First-principles data

DFT (r2SCAN) run on tetragonal Ca-Ni-Zn compound CaNi₄Zn₈ [I4/mmm, no. 139] finished: average QTAIM charge of Ca = 1.37 e, average QTAIM charge of Ni = -0.42 e, average QTAIM charge of Zn = 0.04 e
DFT (r2SCAN) run on HfZrP2S2 [Imm2] finished: (ρλ)_max (worst transport axis) = 251 ×10⁻¹⁶ Ω m²
r²SCAN+rVV10 run on trigonal SrTi₈S₁₆ (strontium titanium sulfide) [P-3m1, no. 164] finished: shortest Ti–S bond length = 2.40 Å, shortest Sr–S bond length = 2.95 Å
r²SCAN+rVV10 run on monoclinic Ba₂SnBr (barium tin bromide) [C2/m, no. 12] finished: Sn–Sn nearest-neighbor distance = 3.04 Å, shortest Ba–Br bond length = 3.27 Å
DFT (r2SCAN) run on rhombohedral titanium [R-3m, no. 166] (remark: metallic, and in good metals electrons carry most of the heat) finished: bulk-to-shear modulus ratio = 2.35, longitudinal sound velocity = 6.31 km/s, shear sound velocity = 3.29 km/s, average sound velocity = 3.68 km/s, ΘD = 423 K, minimum lattice thermal conductivity κ_min = 1.1 W/(m·K) [measured: Ti (P63/mmc): longitudinal speed of sound = 6.1 km/s (isotropic), transverse speed of sound = 3.2 km/s (293 K), mean speed of sound = 3.499 km/s (Debye average of CRC Handbook measured speeds); Ti (phase not stated): Debye temperature = 420 K (mostly from low-temperature calorimetry)]
DFT (r2SCAN) run on α-cesium fluorosulfinate finished: principal EFG component Vzz at the Cs site = 1.47 ×10²¹ V/m², η of the EFG at Cs = 0.18, modulus of the cesium nuclear quadrupole coupling e²Qq/h = 0.122 MHz, maximum cesium nuclear quadrupole resonance (NQR) frequency = 0.026 MHz, principal EFG component Vzz at the S site = -21.2 ×10²¹ V/m², η of the EFG at S = 0.74
r²SCAN+rVV10 run on rhombohedral germanium(II) selenide [R-3m, no. 166] finished: splitting of the top two valence bands = 2.42 eV
DFT (r2SCAN) run on CaMgAu4Zn2 [R-3m] finished: shortest Mg–Au bond length = 2.64 Å, shortest Au–Zn bond length = 2.68 Å, shortest Ca–Au bond length = 3.06 Å
DFT (r2SCAN) run on Zr5ZnAs3 [P63/mcm] finished: formation energy per atom = -0.98 eV/atom
r²SCAN+U run on orthorhombic Rb₂FeGeF₆ [Immm, no. 71] finished: E_above_hull = 146 meV/atom, volumetric mass density = 4.32 g/cc
DFT (r2SCAN) run on cubic Mn-Ni-Rh-Ga compound MnNiRhGa [F-43m, no. 216] finished: magnetisation μ0M = 1.12 T, spin polarization P at the Fermi energy = 39 %
DFT (r2SCAN) run on tetragonal Y₂Co₅GaB₂ (yttrium cobalt gallium boride) [P4/mbm, no. 127] finished: principal EFG component Vzz at the Y site = 14.9 ×10²¹ V/m², η of the EFG at Y = 0.51, principal EFG component Vzz at the Ga site = 5.44 ×10²¹ V/m², η of the EFG at Ga = 0.06, modulus of the gallium nuclear quadrupole coupling e²Qq/h = 22.5 MHz, maximum gallium nuclear quadrupole resonance (NQR) frequency = 11.3 MHz
DFT (r2SCAN) run on ScZrIrCu [F-43m] finished: ε″ (interband, 3 eV) = 7.8, ε″ (interband, 5 eV) = 13
DFT (r2SCAN) run on tetragonal Ba₂MgPd₃As₄ (barium magnesium palladium arsenide) [P-4m2, no. 115] finished: unscreened plasma energy of the conduction electrons = 3.55 eV, smallest principal value of unscreened ħω_p = 2.10 eV, first (lowest) plasmon energy = 12.63 eV, localised surface plasmon Q factor (−ε1/ε2) for 633 nm light = 0.30, percentage of solar radiation absorbed by an opaque slab = 48 %, visible light transmission (VLT) through a 10 nm film = 63 %
DFT (r2SCAN) run on τ-MnAl [P4/mmm] finished: V/N = 13.9 Å³/atom
r²SCAN+rVV10 run on trigonal Cs₃Pb₂Br₉ (cesium lead bromide) [P-3m1, no. 164] finished: bromine 4p band centre (filled states only, Fermi level at zero) = -2.09 eV